DFT results

Experimentally, Mg0.5Zn0.5O (alloy) has a band gap of 4.5 eV (film).
Task: estimate the HSE06 result for neutral V_O (next to 5 Mg and 1 Zn) in Mg1 O2 Zn1 (P2/m) (32-atom host supercell).
Answer: calculated widest gap in the density of states around E_F 2.386 eV and calculated electronic gap between occupied and empty levels 2.386 eV

Task: estimate the OFR2 result for the (100) surface plane of Co1 Ge2 Zr3 (Pnma) (thickness t = 10.6 Å).
Answer: D(E) averaged from about 0.2 eV below to about 0.2 eV above E_F 0.721 states/eV per atom

Q: What does BLYP give for Ca1 Ru1 Sn1 (P4/nmm)?
A: The D(E) averaged from about 0.2 eV below to about 0.2 eV above E_F is 0.356 states/eV per atom.

As measured, KI (Fm-3m) has a volume of 44.09 Å³/atom (diffraction).
Q: What does AM05 give for rocksalt KI?
A: The atomic volume is 46 Å³ per atom.

Q: What does PBEsol give for the (001) surface plane of Bi1 Cl1 F2 (Cmcm) (thickness t = 3.6 Å)?
A: The conduction band minimum below the vacuum level is 5.0 eV.

Task: estimate the HISS result for the (010) surface plane of Mg3 Se2 Te1 (Cc) (thickness t = 13.0 Å) (remark: doubtful: it includes the strain energy of another functional's geometry).
Answer: specific surface energy 0.4 J m⁻²

Task: estimate the PET-OMAD-S (machine-learned potential) result for Al4 Ge2 La2 Rh1 (I4/mmm).
Answer: compression modulus 82 GPa

Q: What does r2SCAN give for P substituting for O (site 1 of 2) in Mg2ScNbO6 (R3) (1 in 24)?
A: The substitution energy is 8.1 eV.

Task: estimate the HSE06 result for a neutral C-on-Si antisite (site 4 of 4) in TaSi2C3 (Cm) (36-atom cell).
Answer: D(E) averaged from about 0.4 eV below to about 0.4 eV above E_F 0.163 states/eV per atom

Q: What does r2SCAN give for Zn_Al (site 1 of 2) in Al1 As1 Ga3 N3 (Cm) (1 out of 4)?
A: The unit-cell edge length a is 22.91 Å, the cell parameter along the b axis is 3.299 Å, the cell parameter along the c axis is 5.866 Å, the average distance from the dopant site to its 4 nearest neighbors is 2.102 Å and the volumetric strain based on volume per atom is -0.089 %.

Task: estimate the r2SCAN result for S_P in P1 Rh1 Ta1 (Pnma) (1 out of 8).
Answer: substitution energy 1.4 eV

Q: What does r2SCAN+rVV10 give for In substituting for Hg in Rb2K2HgP2 (R-3m) (1 in 4)?
A: The calculated widest gap in the density of states around E_F is 0.824 eV and the calculated electronic gap between occupied and empty levels is 0.000 eV.

Q: What does r2SCAN give for neutral V_Cu in Cu1 Ga2 Sc2 (P4/mbm) (30-atom host supercell)?
A: The D(E) averaged from about 0.4 eV below to about 0.4 eV above E_F is 0.594 states/eV per atom.

Task: estimate the SCAN+rVV10 result for a neutral Bi vacancy in Ba5BiAs2 (I4/mcm) (32-atom cell, from the pure elements) (remark: doubtful: it includes the strain energy of another functional's geometry).
Answer: formation energy E_f 3.5 eV

Q: What does MS-B86bl give for Al4 In2 Se1 Te5 (Cm)?
A: The harmonic mean of the directional hole effective masses is 0.762 m_0.

Task: estimate the HSE06 result for the (010) surface of RbNa2Bi (Pmmn) (10.8 Å film).
Answer: average nearest-neighbor distance 3.357 Å, slab thickness between the outermost nuclei 10.32 Å and minimum interatomic distance 3.189 Å

Q: What does PBEsol give for the (001) surface of Ta6WMo5 (Immm) (6.8 Å film)?
A: The WF is 4.7 eV.

Q: What does WC give for neutral Al_Fe in Al5 Fe1 (I4/mcm) (24-atom host supercell)?
A: The D(E) averaged from about 0.4 eV below to about 0.4 eV above E_F is 0.421 states/eV per atom.

Task: estimate the r2SCAN result for Al2 As5 B2 In1 (P1).
Answer: unit-cell edge length a 3.788 Å, cell parameter along the b axis 5.380 Å and cell parameter along the c axis 10.26 Å

Task: estimate the HSE06 result for SrCaTi2O6 (I-42m).
Answer: D_calc 4.614 g/cc, average nearest-neighbor distance 2.063 Å, unit-cell edge length a 5.429 Å, cell parameter along the c axis 7.800 Å, average distance between Ca and its 8 nearest neighbours 2.591 Å and average distance between Sr and its 8 nearest neighbours 2.644 Å

Task: estimate the TM result for neutral V_C (site 1 of 4) in C6 Nb1 Ti5 (P2/m) (24-atom host supercell).
Answer: D(E) averaged from about 0.4 eV below to about 0.4 eV above E_F 0.276 states/eV per atom

Q: What does PBEsol give for Ni substituting for Au (6-fold site) in YAu5 (F-43m) (20% Ni)?
A: The D(E) averaged from about 0.4 eV below to about 0.4 eV above E_F is 0.494 states/eV per atom.

Q: What does PBEsol give for Fe4 Mn1 Ni4 Pt3 (Pmmm)?
A: The D(E) averaged from about 0.4 eV below to about 0.4 eV above E_F is 0.963 states/eV per atom, the spin polarisation near the Fermi level is -27.30 % and the largest atomic spin magnetic moment is 3.087 μB.

Task: estimate the LDA result for the (100) surface plane of Cs2 F5 Mo1 O1 (I4mm) (thickness t = 12.9 Å).
Answer: total magnetic moment per atom 0.1 μB/atom